DFT results

Ge3Si3N8 (space group P-6), -3% biaxial strain in the (0001) plane
functional: PET-OMat-S (machine-learned potential)
V/N: 11 Å³ per atom

CdHg3Se4 (space group P-43m), -1.5% biaxial strain in the (001) plane, other dimensions held
functional: PBEsol
calculated energy band gap: 0.0 eV

monoclinic Sr3LaVO6 (space group C2/c, #15)
functional: PBE+U
largest atomic spin magnetic moment: 1.830 μB

monoclinic ScAlSi2O7 (space group C2, #5), (100) in-plane biaxial strain of +1.5%
functional: PBE
CBM effective mass: 1.68 m_0

monoclinic Ge3Hf3N8 (space group Pm, #6)
functional: r2SCAN
calculated energy band gap: 1.9 eV

rhombohedral PbGe2C (space group R3m, #160), at the lattice parameters of SnGe2C
functional: rev-vdW-DF2
density of states within about 0.2 eV of the Fermi energy: 0.074 states/eV per atom

hexagonal W2MoC3 (space group P-6m2, #187), +1% uniaxial strain parallel to [11-20]
functional: PBE
density of states within about 0.2 eV of the Fermi energy: 0.180 states/eV per atom
energy relative to the unstrained structure: 1.701 meV atom⁻¹
axial stress under uniaxial loading (tensile positive): 5.654 GPa

AlWMo2 (space group P2/m), -0.8% biaxial strain in the (100) plane
functional: r2SCAN
a-axis lattice constant: 2.725 angstrom
lattice parameter b: 4.363 angstrom
c-axis lattice parameter: 5.271 angstrom
density: 10.88 g/cm³
mean nearest-neighbor separation: 2.660 angstrom
minimum first-shell coordination distance d_min of W: 2.689 angstrom

orthorhombic Ta2SiGe (space group Pmmm, #47)
functional: r2SCAN
ΔEf: -0.1 eV atom⁻¹

ScNi2Se3F (space group P-6m2), on the lattice of ScZn2Se3F
functional: PBEsol
mean nearest-neighbor separation: 2.432 angstrom
average nearest-neighbor distance at the 6-coordinate Ni site: 2.544 angstrom

cubic TiNiAl2 (space group Fm-3m, #225), under 4.5 GPa
functional: PBEsol
remark: doubtful
largest atomic spin magnetic moment: 0.112 μB

rhombohedral Li5NCl2 (space group R-3m, #166), under 12 GPa
functional: rSCAN
V/N: 11 Å³ per atom

MgYGaSnN4 (space group Pm)
functional: LDA
CBM effective mass: 0.19 m_0

cubic Ti3Ag (space group Pm-3m, #221)
functional: revPBE
DOS at EF: 2.376 states/eV per atom
mean carrier speed at the Fermi energy: 1.408 10⁵ m/s

rhombohedral NbVC2 (space group R-3m, #166)
functional: PBEsol
density of states within about 0.2 eV of the Fermi energy: 0.451 states/eV per atom
mean carrier speed at the Fermi energy: 4.680 10⁵ m/s

3C-SiC (space group F-43m, #216), +3% uniaxial deformation along [110], cell otherwise fixed
functional: GFN1-xTB (tight binding)
CBM effective mass: 0.44 m_0
experiment: unstrained SiC (3C, F-43m): electron mass = 0.32 m_e (conductivity)

orthorhombic SiO2 (space group Ima2, #46), under 4 GPa
functional: HSE06@PBE
calculated energy band gap: 7.6 eV
experiment: SiO2 (phase not stated) at ambient pressure: band gap = 9.0 eV (300 K)

SnSi3O8 (space group P3)
functional: SevenNet-0+D3(BJ) (machine-learned potential)
remark: without LO-TO splitting
highest phonon wavenumber at q = 0 (without LO–TO splitting): 1189 1/cm

monoclinic ZrTiV2Co4Si4 (space group Pm, #6)
functional: PET-OMat-S (machine-learned potential)
V/N: 13 Å³ per atom

monoclinic LiCrO2 (space group C2/m, #12)
functional: rev-vdW-DF2
largest atomic spin magnetic moment: 2.631 μB
experiment: LiCrO2 (R-3m): ordered moment = 2.68 μB (for Cr, give or take 0.13)

hexagonal diamond Si (space group P6_3/mmc, #194)
functional: GW (G0W0@PBE)
calculated minimum direct band gap: 1.650 eV
experiment: Si (phase not stated): smallest direct gap = 3.4 eV (4 K)

trigonal WVS3Se (space group P3m1, #156)
functional: PBE
density of states within about 0.2 eV of the Fermi energy: 0.343 states/eV per atom
spin polarization ratio near the Fermi energy: -45.07 %
largest atomic spin magnetic moment: 0.725 μB

orthorhombic AuAg9In2 (space group Cmmm, #65), under 6 GPa
functional: r2SCAN
a-axis lattice constant: 5.735 angstrom
lattice parameter b: 17.37 angstrom
c-axis lattice parameter: 4.127 angstrom
density: 11.29 g/cm³
mean nearest-neighbor separation: 2.860 angstrom

Ga2TeSe, ultrathin sheet
functional: PBE
remark: doubtful
ionisation energy: 5.2 eV